Computed values

Crystal & Symmetry & Theory & Average volume per atom [Å^3/atom] & experimental value \\
\hline
tetragonal AlSb & #136 & HSE06 & 31 & AlSb (F-43m): volume = 28.86 Å³/atom (diffraction) \\
orthorhombic CoFeRh$_8$ & #65 & PBEsol & 13 & - \\
monoclinic Bi$_4$CaSrBa$_2$Li$_4$ & #12 & PET-OMat-S (machine-learned potential) & 31 & - \\
tetragonal PtCaGeSi$_2$ & #107 & r2SCAN+SOC & 18 & - \\
rhombohedral Ag$_6$TeO$_6$ & #148 & PBEsol & 14 & - \\
trigonal CoLa$_2$Ba & #164 & PBEsol & 34 & - \\
MoIr4Rh2Ga & P4/mmm & HSE06 & 14 & - \\
tetragonal SnGa$_3$Pd$_2$Sc$_6$ & #107 & r2SCAN & 19 & - \\
orthorhombic TaAsSe & #71 & PET-OMat-S (machine-learned potential) & 19 & - \\
trigonal Ag$_3$Sc$_2$YS$_6$ & #157 & PBEsol & 21 & - \\
monoclinic MoVTi$_3$C$_5$ & #8 & WC & 10 & - \\
trigonal RuMo$_2$TiN$_4$ & #164 & PET-MAD-S 1.6 (machine-learned potential) & 10 & - \\
tetragonal AuAgPd$_4$Cr$_2$ & #139 & r2SCAN & 15 & - \\
orthorhombic RhAgCo$_6$Ir$_4$ & #42 & PET-OMat-S (machine-learned potential) & 13 & - \\
Cs4Rb4ZnHgBi4 & C2/m & r2SCAN+SOC & 54 & - \\
tetragonal Ga$_2$In$_2$Ba & #139 & MACE-MPA-0 (machine-learned potential) & 27 & - \\